crystal, symmetry, system, measured, functional, volume [A^3/atom]
GaIrO4, "I41md, #109", -, -, r2SCAN meta-GGA, 10.3
RuTe2, "C2/m, #12", without spin polarization, RuTe2 (Pnnm): volume = 22.66 Å³/atom (diffraction), r2SCAN meta-GGA, 24.0
Ca6HfS8, "Fm-3m, #225", -, -, r2SCAN meta-GGA, 24.1
Zn3BeS4, "I-42m, #121", -, -, r2SCAN+rVV10, 18.0